First-principles data

| crystal | space group | system | method | remark | result | experiment |
|---|---|---|---|---|---|---|
| Y2AsN | No. 123 | P = 2.5 GPa | hybrid DFT (HSE06) | - | computed energy gap 0.00 eV | - |
| BaGd2O3 | P-3m1 | - | MACE-MPA-0 (machine-learned potential) | not the ground state; without LO-TO splitting | highest Γ-point phonon frequency 312 cm-1 | - |
| YGaO3 | No. 167 | - | hybrid DFT (HSE06) | - | formation energy from the elements -2.78 eV per atom | - |
| Lu3Se2SF3 | No. 155 | - | hybrid DFT (HSE06) | - | computed direct gap E_g,dir 2.682 eV | - |
| Ti2Pt2Ni2InAl | P-4m2 | - | DFT (r2SCAN) | - | mean atomic volume 14.7 A^3/atom | - |
| HgCd5Se2Te4 | P3m1 | - | TM | doubtful: the gap is so narrow that the bands may be inverted | electron effective mass m* 0.05 m_0 | - |
| MnPd3O6 | No. 65 | - | mBEEF | - | magnetic moment 0.45 μ_B/atom | - |
| AlB3P2As2 | No. 156 | biaxially strained by -2% in the (0001) plane | HSEsol | - | N(E) within ~0.2 eV of E_F 0.172 states/eV per atom; strain-induced change in total energy 9.219 meV/atom; average in-plane stress (tensile positive) -5.025 GPa | - |
| TiNiCuAl | No. 216 | biaxially strained by +0.5% in the (001) plane | HSE12s | - | mean atomic volume 13.0 A^3/atom | - |
| TiGeO4 | No. 65 | - | GW (G0W0@r2SCAN) | - | computed energy gap 3.02 eV | - |
| ZrV5C6 | P4/mmm | on the lattice of ZrTi5C6 | rMS-RPBEl | - | computed energy gap 0.00 eV | - |
| Cs2NaMoF6 | Fm-3m | - | hybrid DFT (HSE06) | without LO-TO splitting | highest Γ-point phonon frequency 506 cm-1 | - |
| Ti4ZnInC2 | P-6m2 | - | SCAN | - | mean atomic volume 14.2 A^3/atom | - |
| zinc-blende CdS | F-43m | +3% biaxial strain in the (111) plane, other dimensions held | DD-PBE0 | - | computed energy gap 1.84 eV | unstrained CdS (zincblende, F-43m): band gap 2.4 eV (300 K, direct) |
| α-Ta2C | P-3m1 | +0.8% biaxial strain in the (11-20) plane | SCAN+rVV10 | - | computed energy gap 0.00 eV | unstrained Ta2C (P-3m1): band gap 0 eV (a metal, no gap) |
| Co2In3 | No. 164 | - | hybrid DFT (HSE06) | - | magnetic moment 0.76 μ_B/atom | - |
| KMnTe2 | No. 119 | - | optB88-vdW | - | mean atomic volume 32.5 A^3/atom | - |
| ordered Mg0.5Zn0.5O | No. 12 | P = 10 GPa | DFT (r2SCAN) | - | mean atomic volume 9.1 A^3/atom | - |
| AlSnGe2C3N | No. 6 | - | PET-OMat-S (machine-learned potential) | - | mean atomic volume 13.0 A^3/atom | - |
| InAl3P2Sb2 | No. 115 | - | AM05 | - | formation energy from the elements -0.19 eV per atom | - |
| NbP | R3m | - | r2SCAN-L | - | N(E) within ~0.2 eV of E_F 0.735 states/eV per atom; average Fermi velocity 3.463 10⁵ m/s | - |
| YHBr2 | No. 194 | biaxially strained by +2.4% in the (0001) plane | MN15-L | - | computed energy gap 4.34 eV | - |
| ScW5 | No. 10 | - | r2SCAN+SOC | - | computed energy gap 0.00 eV | - |
| Hf3Ru2Fe | No. 123 | - | DFT-PBEsol | - | mean atomic volume 16.0 A^3/atom | - |
| cubic caesium cadmium chloride | No. 221 | - | BEEF-vdW | - | formation energy from the elements -1.64 eV per atom | CsCdCl3 (6-layer polytype, P63/mmc): formation enthalpy -873 kJ/mol (powder, 298.1 K, solution calorimetry) |
| SrNiCuZn | No. 160 | - | BLYP | - | lowest Γ-point phonon frequency excluding acoustic modes (imaginary reported as negative) 72.93 cm-1 | - |
| Zr2Sn3S7Se3 | No. 156 | - | r2SCAN+D3(BJ) | - | formation energy from the elements -1.03 eV per atom | - |
| Mg2CdHgZn2Te6 | P2 | +2.4% biaxial strain in the (001) plane | DFT-PBEsol | without LO-TO splitting | highest Γ-point phonon frequency 251 cm-1 | - |
| Ga2AlBN4 | P-42m | - | DFT-PBEsol | - | long-wavelength refractive index n_∞ averaged over polarisation directions 2.345; optical birefringence (extraordinary minus ordinary) 0.030 | - |
| AlBAs2 | No. 115 | - | DFT (r2SCAN) | - | a-axis lattice constant 3.662 angstrom; unit-cell parameter c 10.76 angstrom; density 4.317 g/cm^3; average nearest-neighbor distance 2.245 angstrom; d_min(As–first shell) 2.162 angstrom; longest As bond length in the first coordination shell 2.402 angstrom | - |
| CaYIr2Al | C2 | - | hybrid DFT (HSE06) | - | computed energy gap 0.00 eV | - |
| Cu2Au2Ag | No. 15 | - | DFT (r2SCAN) | - | lowest Γ-point phonon frequency excluding acoustic modes (imaginary reported as negative) 35.08 cm-1 | - |